LuB2C2 (P4/mbm)
functional: DFT (r2SCAN)
density: 7.561 g/cm³
mean distance to the nearest neighbour: 1.734 Å
lattice constant a: 5.302 Å
lattice constant c: 3.447 Å
mean distance from the Lu site to its 16 nearest neighbours: 2.658 Å
experiment: a = 5.321, c = 3.447 Å (neutron powder diffraction)

Ca6SnO8 (Fm-3m)
functional: rigid-ion Morse (force field)
longitudinal speed of sound in a polycrystal: 7.019 km/s
transverse speed of sound in a polycrystal: 4.017 km/s
elastic Debye temperature: 546.3 K

B1 CdSe, ε_biax = +2% in the (001) plane, all other strains zero
functional: DFT (r2SCAN)
mean distance to the nearest neighbour: 2.843 Å
shortest distance from Se to its first shell of neighbours: 2.843 Å
longest distance from Se to its first shell of neighbours: 2.900 Å

Rb2YbCl4 (I4/mmm)
functional: DFT (r2SCAN)
lowest optical phonon at the zone centre (negative if imaginary): 21.80 cm⁻¹